* ZrO2 (space group P42/nmc), -1.5% uniaxial strain along [001]: HSE06@PBE theoretical band gap 5.9 eV [lab value: unstrained ZrO2 (tetragonal, P42/nmc): band gap = 5.8 eV]
* 6H-SiC, P63mc symmetry prior to optimization: DFT-PBEsol total energy with respect to the P3m1 structure -0.22 meV per atom
* V3NbS4Se4 (space group P-6m2): PBE+D3(BJ) theoretical band gap 0.0 eV
* SrBaRhO4 (space group I4mm): revPBE theoretical band gap 0.0 eV
* ReMoO6 (space group P4mm): SevenNet-0 (machine-learned potential) Hill shear modulus 76.51 GPa, Young's modulus E in the Hill approximation 196.3 GPa, C11 281.1 GPa, C12 164.4 GPa, C13 88.72 GPa, C33 180.1 GPa
* MnFe2 (space group Fmmm): AM05 density of states within about 0.2 eV of the Fermi energy 1.170 states/eV per atom, avg. Fermi velocity vF 3.053 10⁵ m/s, spin polarization P close to the Fermi level 43.32 %, maximum site-projected spin moment 2.102 μB
* InAl2N3 (space group Cmc21), (001) plane strained biaxially by +2%, remaining dimensions unchanged: DFT-PBE mh* (harmonic average over directions) 0.547 m₀, strain energy 11.95 meV per atom, average of the two in-plane principal stresses (tension taken as positive) 7.715 GPa
* NaIn3 (space group Pm-3m): PET-MAD-S 1.6 (machine-learned potential) average volume per atom 25 Å³ per atom
* Ti5Si3C (space group P63/mcm), biaxially strained by +0.5% in the (0001) plane: DFT-PBEsol average volume per atom 14 Å³ per atom
* GaAl3P2As2 (space group Pm), biaxially strained by -1% in the (001) plane: DFT-PBE cell parameter a 5.552 angstrom, length of lattice vector b 3.936 angstrom, unit-cell parameter c 8.002 angstrom, theoretical density 3.442 g/cm³, average nearest-neighbor distance ⟨dNN⟩ 2.397 angstrom, d_min(P–first shell) 2.376 angstrom
* MnPd (space group P-6m2): DFT-PBEsol (remark: not the ground state; doubtful) avg. Fermi velocity vF 4.967 10⁵ m/s
* TiMoN2 (space group P-6): rev-vdW-DF2 density of states within about 0.4 eV of the Fermi energy 0.182 states/eV per atom
* PbTiCl3I3, two-dimensional structure: PW91 (remark: doubtful) ionization potential 6.1 eV
* Ga2PAs (space group Cm), uniaxial [001] strain of +0.8%: DFT-PBEsol electron effective mass 0.15 m₀
* Al2B3N3P2 (space group Cm), at 5 GPa: DFT-PBE electron effective mass 0.47 m₀
* LiH2N (space group P42/ncm): MACE-MPA-0+D3(BJ) (machine-learned potential) average volume per atom 7 Å³ per atom [lab value: LiH2N (I-4): volume = 8.13 Å³/atom (diffraction)]
* Ga2InBi3 (space group P-3m1): DFT-PBEsol formation energy 0.1 eV per atom
* ScSnSe2I (space group I-4m2), +3% uniaxial strain along [001]: DFT-PBE (remark: without LO-TO splitting) highest phonon wavenumber at q = 0 (without LO–TO splitting) 242 1/cm
* PtNiSi2 (space group Pmn21), -2.4% biaxial strain in the (010) plane: DFT-PBE average volume per atom 14 Å³ per atom
* double perovskite Sr2CuTeO6: DFT-r2SCAN maximum site-projected spin moment 0.677 μB [lab value: ordered moment = 0.69 μB (for Cu, at 1.5 K, by neutron diffraction)]
* In3GaTe2Se2, two-dimensional structure, -1% in-plane uniaxial strain perpendicular to the shortest lattice vector: DFT-PBEsol strain energy 0.674 meV per atom, uniaxial membrane stress (negative in compression) -0.469 N/m
* Ba2ZnTeO6 (space group Fm-3m), biaxially strained by +1% in the (001) plane: HSE06@PBE theoretical Eg (direct) 2.304 eV
* delafossite LuAgO2 (space group R-3m): PET-OMat-S (machine-learned potential) average volume per atom 16 Å³ per atom
* Ge4InBi3Te10 (space group Pm): rev-vdW-DF2 (remark: doubtful) formation energy -0.2 eV per atom